DFT results

1. RbMnUS3 (Cmcm, No. 63): r²SCAN+rVV10 net moment 0.3 μB/atom
2. BaCe2ZnS5 (I4/mcm, No. 140): r2SCAN meta-GGA net moment 0.2 μB/atom
3. apatite-type Ba5Os3O15Cl: r2SCAN meta-GGA net moment 0.1 μB/atom
4. Cr3Mn3P2 (C2, No. 5): r2SCAN meta-GGA net moment 0.0 μB/atom
5. InRuI6 (C2, No. 5): r²SCAN+rVV10 net moment 0.1 μB/atom
6. CoNi3 (Imm2, No. 44): r2SCAN meta-GGA net moment 1.0 μB/atom; vs measured: CoNi3 (alloy, Fm-3m): saturation moment per atom = 0.9625 μB (magnetic induction)
7. BaCuCo2Cl8 (P-1, No. 2): r²SCAN+U+rVV10 net moment 0.4 μB/atom
8. Y3RuO7 (Amm2): r2SCAN meta-GGA net moment 0.0 μB/atom
9. Ba2La2CoTe2O12 (R-3, No. 148): r²SCAN+U net moment 0.0 μB/atom; vs measured: saturation moment per atom = 0.1105 μB (powder, in a saturating field, 1.3 K, pulsed-field magnetisation)
10. FeNi6Pt5 (Immm, No. 71): r2SCAN meta-GGA net moment 0.8 μB/atom
11. Cu3FeSe4 (P-43m, No. 215): r2SCAN meta-GGA net moment 0.4 μB/atom
12. BaIr2O6 (R3): r2SCAN meta-GGA net moment 0.0 μB/atom
13. Ba4CaSn3O12 (Im-3m, No. 229): r2SCAN meta-GGA net moment 0.1 μB/atom
14. Y2CoAuC (P4/mmm, No. 123): r2SCAN meta-GGA net moment 0.0 μB/atom
15. Y2CuB2 (Cmmm): r2SCAN meta-GGA net moment 0.1 μB/atom
16. Ba5Au2 (C2/c, No. 15): r2SCAN meta-GGA net moment 0.1 μB/atom
17. C7H8Cu2N16 (P-1): r²SCAN+rVV10 net moment 0.0 μB/atom
18. KZnPd2F8 (P-1, No. 2): r2SCAN meta-GGA net moment 0.1 μB/atom
19. ScCrRh2 (P4/mmm, No. 123): r2SCAN meta-GGA net moment 0.0 μB/atom
20. CsOsF8 (P4/nmm, No. 129): r2SCAN meta-GGA net moment 0.0 μB/atom
21. AgFeSi2O6 (C2/c, No. 15): r²SCAN+U net moment 0.0 μB/atom
22. YMgCo4 (F-43m, No. 216): r2SCAN meta-GGA net moment 0.9 μB/atom
23. Ni4As3Se5 (R3, No. 146): r2SCAN meta-GGA net moment 0.1 μB/atom
24. YAl6Si18O2N30 (P1): r2SCAN meta-GGA net moment 0.0 μB/atom
25. V3Mn2Ru (P4/mmm, No. 123): r2SCAN meta-GGA net moment 0.0 μB/atom
26. TiCoIrGa (F-43m, No. 216): r2SCAN meta-GGA net moment 0.0 μB/atom
27. ZnNiGe2O6 (C2/c, No. 15): r²SCAN+U net moment 0.0 μB/atom
28. Cs2AgVCl6 (C2/m): r²SCAN+U+rVV10 net moment 0.0 μB/atom
29. MnCu6Ga (P-6m2, No. 187): r2SCAN meta-GGA net moment 0.0 μB/atom
30. K3Re2NCl10 (I4/mmm, No. 139): r²SCAN+rVV10 net moment 0.0 μB/atom
31. V2NiSi2 (C2/m, No. 12): r2SCAN meta-GGA net moment 0.0 μB/atom
32. BaV3O8 (P21/m): r²SCAN+U net moment 0.0 μB/atom